{"compound": "MgTiAu2", "space_group": "P63/mmc", "method": "vdW-DF", "D(E) averaged from about 0.2 eV below to about 0.2 eV above EF [states/eV per atom]": 0.592}
{"compound": "Sc2SeO", "space_group": "R-3m", "method": "SOGGA", "D(E) averaged from about 0.2 eV below to about 0.2 eV above EF [states/eV per atom]": 0.190, "mean Fermi velocity ⟨vF⟩ [10⁵ m/s]": 2.756}
{"compound": "NbSi2", "space_group": "Cmcm", "system": "+2.4% biaxial strain in the (001) plane", "method": "v2-sregTM", "D(E) averaged from about 0.2 eV below to about 0.2 eV above EF [states/eV per atom]": 0.431}
{"compound": "fluorite-type CoSi2", "system": "+2% biaxial strain in the (001) plane, other dimensions held", "method": "HSE06", "D(E) averaged from about 0.2 eV below to about 0.2 eV above EF [states/eV per atom]": 0.268, "mean Fermi velocity ⟨vF⟩ [10⁵ m/s]": 9.553, "E_strain [meV/atom]": 12.76, "mean in-plane stress σ∥ (positive = tensile) [GPa]": 7.898}
{"compound": "HfAuCu4", "space_group": "F-43m", "system": "+2% biaxial strain in the (001) plane", "method": "HSE06", "D(E) averaged from about 0.2 eV below to about 0.2 eV above EF [states/eV per atom]": 0.393, "E_strain [meV/atom]": 8.526, "mean in-plane stress σ∥ (positive = tensile) [GPa]": 4.756}
{"compound": "Y3ZrO", "space_group": "Pm-3m", "method": "PBEsol+SOC", "D(E) averaged from about 0.2 eV below to about 0.2 eV above EF [states/eV per atom]": 1.246}
{"compound": "Ba2IrCu", "space_group": "R3m", "system": "-1.5% biaxial strain in the (0001) plane", "method": "HSE06", "D(E) averaged from about 0.2 eV below to about 0.2 eV above EF [states/eV per atom]": 0.381, "E_strain [meV/atom]": 4.921, "mean in-plane stress σ∥ (positive = tensile) [GPa]": -1.486}
{"compound": "Ni5PdCu2", "space_group": "I4/mmm", "method": "WC", "D(E) averaged from about 0.2 eV below to about 0.2 eV above EF [states/eV per atom]": 1.154, "degree of spin polarisation around EF [%]": -61.07, "maximum site-projected spin moment [Bohr magnetons]": 0.584}
{"compound": "BaMg2AgGa", "space_group": "I4mm", "system": "on the lattice of BaMg2InGa", "method": "HSE06", "D(E) averaged from about 0.2 eV below to about 0.2 eV above EF [states/eV per atom]": 0.694}
{"compound": "Sc3GeTe2", "space_group": "Immm", "method": "r2SCAN", "D(E) averaged from about 0.2 eV below to about 0.2 eV above EF [states/eV per atom]": 0.402}
{"compound": "BaSr2CaPd", "space_group": "P4/mmm", "method": "r2SCAN", "D(E) averaged from about 0.2 eV below to about 0.2 eV above EF [states/eV per atom]": 0.816, "orientation-averaged ρλ product [10⁻¹⁶ Ω m²]": 30.52, "ρλ perpendicular to the c-axis [10⁻¹⁶ Ω m²]": 36.69, "ρλ along the c-axis [10⁻¹⁶ Ω m²]": 22.84}
{"compound": "TaPt2Cu", "space_group": "I4/mmm", "method": "HSE06", "D(E) averaged from about 0.2 eV below to about 0.2 eV above EF [states/eV per atom]": 0.187, "mean Fermi velocity ⟨vF⟩ [10⁵ m/s]": 3.206}
{"compound": "TiTaMoRu3", "space_group": "P3m1", "method": "r²SCAN+SOC", "D(E) averaged from about 0.2 eV below to about 0.2 eV above EF [states/eV per atom]": 1.175}
{"compound": "Cu3AsSe3S", "space_group": "R3m", "system": "at 2 GPa", "method": "revTPSS", "D(E) averaged from about 0.2 eV below to about 0.2 eV above EF [states/eV per atom]": 0.352}
{"compound": "TiCuCoAl", "space_group": "F-43m", "system": "on the lattice of TiIrCoAl", "method": "PBEsol", "D(E) averaged from about 0.2 eV below to about 0.2 eV above EF [states/eV per atom]": 0.912, "mean Fermi velocity ⟨vF⟩ [10⁵ m/s]": 2.429, "maximum site-projected spin moment [Bohr magnetons]": 0.000}
{"compound": "BaMnGe", "space_group": "P4/nmm", "system": "at 1 GPa", "method": "r2SCAN", "remark": "doubtful: it relaxed to a cell whose proportions differ from the given one's by over 8%", "D(E) averaged from about 0.2 eV below to about 0.2 eV above EF [states/eV per atom]": 0.570, "degree of spin polarisation around EF [%]": 0.16, "maximum site-projected spin moment [Bohr magnetons]": 4.118, "observed": "BaMnGe (P4/nmm) at ambient pressure: ordered moment = 3.7 μB (for Mn, by neutron diffraction)"}